Simulation summary

We ran HSE06 hybrid DFT on an Ag-on-Cu substitution (Ag_Cu) in delafossite CuGaO2 (R-3m, no. 166) (14.3% Ag-doped) and found that its calculated largest energy gap near the Fermi level is 2.370 eV and its calculated E_LUMO − E_HOMO is 2.370 eV. Experimentally, undoped CuGaO2 (R-3m) has a band gap of 2.55 eV (powder, optical absorption).
We ran HSE06 hybrid DFT on rhombohedral Bi6MoO12 (R-3, no. 148) and found that its calculated largest energy gap near the Fermi level is 2.875 eV and its calculated E_LUMO − E_HOMO is 2.875 eV.
We ran HSE06 hybrid DFT on an As-on-Se substitution (As_Se) (site 2 of 3) in a sheet of PtSSe (1/9 substitution) and found that its calculated largest energy gap near the Fermi level is 1.419 eV and its calculated E_LUMO − E_HOMO is 0.000 eV.
We ran HSE06 hybrid DFT on orthorhombic CuBiHfS4 (Imma, no. 74) and found that its calculated largest energy gap near the Fermi level is 1.259 eV and its calculated E_LUMO − E_HOMO is 1.259 eV.
We ran HSE06+D3(BJ) on a Hg-on-Tl substitution (Hg_Tl) in rhombohedral SrTl2O2 (R-3m, no. 166) (1/14 substitution) and found that its calculated largest energy gap near the Fermi level is 1.039 eV, its calculated E_LUMO − E_HOMO is 0.804 eV, its net magnetic moment of the simulation cell (spin only) is 1 μB and its highest spin moment of any atom is 0.189 μB.
When an In-on-Al substitution (In_Al) in monoclinic WAlO4 (C2/m, no. 12) (1/8 substitution) is calculated with DFT (PBEsol) (remark: doubtful: the cells may differ in a second way, such as a distortion that only some of them made, so their differences needn't come from the stated change), the calculated largest energy gap near the Fermi level is 0.995 eV and the calculated E_LUMO − E_HOMO is 0.995 eV.
We ran r2SCANh on MgZnO2 (I-42d) (under +0.75% of biaxial strain in the (001) plane) and found that its calculated largest energy gap near the Fermi level is 3.392 eV and its calculated E_LUMO − E_HOMO is 3.392 eV. In the lab, MgZnO2 (alloy, P63mc) shows a band gap of 4.5 eV (film).
We ran RS-DDH on trigonal Mg3Cd3S2Se4 (P3m1, no. 156) and found that its calculated largest energy gap near the Fermi level is 2.425 eV and its calculated E_LUMO − E_HOMO is 2.425 eV.
We ran r2SCAN meta-GGA on trigonal BaInVF6 (P3m1, no. 156) and found that its calculated largest energy gap near the Fermi level is 1.097 eV and its calculated E_LUMO − E_HOMO is 1.097 eV.
We ran r2SCAN meta-GGA on a neutral vacant Al site (Va_Al) (site 3 of 3) in hexagonal ScAl2N3 (P-6m2, no. 187) (48-atom simulation cell) (remark: doubtful: the moment doesn't fit the electron count, so bands are partly filled on this k-mesh) and found that its calculated largest energy gap near the Fermi level is 2.812 eV and its calculated E_LUMO − E_HOMO is 0.000 eV.
We ran r2SCAN meta-GGA on a Te-on-Ga substitution (Te_Ga) in α-AgGaO2 (1/13 substitution) and found that its calculated largest energy gap near the Fermi level is 1.097 eV and its calculated E_LUMO − E_HOMO is 0.000 eV. Experimentally, undoped AgGaO2 (R-3m) has an optical gap of 2.4 eV (powder, optical onset).
We ran DFT (PBEsol) on tetragonal AlTiTaO6 (P4_2nm, no. 102) and found that its calculated largest energy gap near the Fermi level is 1.967 eV and its calculated E_LUMO − E_HOMO is 1.967 eV.
We ran HSE06 hybrid DFT on a Sn-on-Ta substitution (Sn_Ta) in monoclinic GdTaO4 (P2/c, no. 13) (1/4 substitution) and found that its calculated largest energy gap near the Fermi level is 5.010 eV, its calculated E_LUMO − E_HOMO is 0.224 eV, its net magnetic moment of the simulation cell (spin only) is 27 μB and its highest spin moment of any atom is 6.848 μB.
When a neutral vacant Al site (Va_Al) in monoclinic AlB6N7 (C2, no. 5) (56-atom simulation cell) is calculated with HSE06 hybrid DFT, the calculated largest energy gap near the Fermi level is 2.946 eV, the calculated E_LUMO − E_HOMO is 2.058 eV, the net magnetic moment of the simulation cell (spin only) is 3 μB and the highest spin moment of any atom is 0.458 μB.
We ran r2SCAN+rVV10 on an In-on-Zn substitution (In_Zn) in monoclinic Mg3Cd3Zn2O8 (C2/m, no. 12) (1/4 substitution) and found that its calculated largest energy gap near the Fermi level is 1.557 eV and its calculated E_LUMO − E_HOMO is 0.000 eV.
We ran HSE06 hybrid DFT on a Sb-on-Bi substitution (Sb_Bi) (site 1 of 2) in orthorhombic Bi3AsS6 (Cmc2_1, no. 36) (8.33% Sb-doped) (remark: doubtful: the cells may differ in a second way, such as a distortion that only some of them made, so their differences needn't come from the stated change) and found that its calculated largest energy gap near the Fermi level is 1.932 eV and its calculated E_LUMO − E_HOMO is 1.932 eV.
When a neutral vacant In site (Va_In) (site 2 of 6) in rhombohedral In6GaAlP8 (R3m, no. 160) (48-atom simulation cell) is calculated with r2SCAN meta-GGA (remark: doubtful), the calculated largest energy gap near the Fermi level is 0.683 eV.
When a Br-on-Se substitution (Br_Se) (site 1 of 3) in hexagonal La3CuSnSe7 (P6_3, no. 173) (1/14 substitution) is calculated with PBEsol+U (remark: doubtful: it relaxed to a cell whose proportions differ from the given one's by over 8%), the calculated largest energy gap near the Fermi level is 0.655 eV and the calculated E_LUMO − E_HOMO is 0.000 eV.
When a Te-on-Br substitution (Te_Br) in orthorhombic Zr2BrCl5 (Amm2, no. 38) (1/4 substitution) is calculated with HSE06+D3(BJ), the calculated largest energy gap near the Fermi level is 0.235 eV.
We ran r2SCAN+rVV10 on monoclinic WMo3S3Se5 (Cm, no. 8) and found that its calculated largest energy gap near the Fermi level is 0.984 eV and its calculated E_LUMO − E_HOMO is 0.984 eV.
We ran r2SCAN+rVV10 on a neutral Cr-on-Mg antisite defect (Cr_Mg) in rhombohedral Mg2Cr3GaS8 (R-3m, no. 166) (28-atom simulation cell) (remark: not the ground state) and found that its calculated largest energy gap near the Fermi level is 0.373 eV and its calculated E_LUMO − E_HOMO is 0.000 eV.
When As substituting for S in Cu2GaAlS4 (I-42m) (1 in 16) is calculated with DFT-LDA, the calculated largest energy gap near the Fermi level is 0.419 eV and the calculated E_LUMO − E_HOMO is 0.000 eV.
When a neutral S-on-Te antisite defect (S_Te) in orthorhombic MgCdSTe (Pmm2, no. 25) (32-atom simulation cell) is calculated with DSH, the calculated largest energy gap near the Fermi level is 2.405 eV and the calculated E_LUMO − E_HOMO is 2.405 eV.
When a neutral Se-on-Pb antisite (next to 4 S and 2 Te) in Pb8S5SeTe2 (P2/m) (32-atom cell) is calculated with HISS, the calculated largest energy gap near the Fermi level is 1.102 eV and the calculated E_LUMO − E_HOMO is 1.102 eV.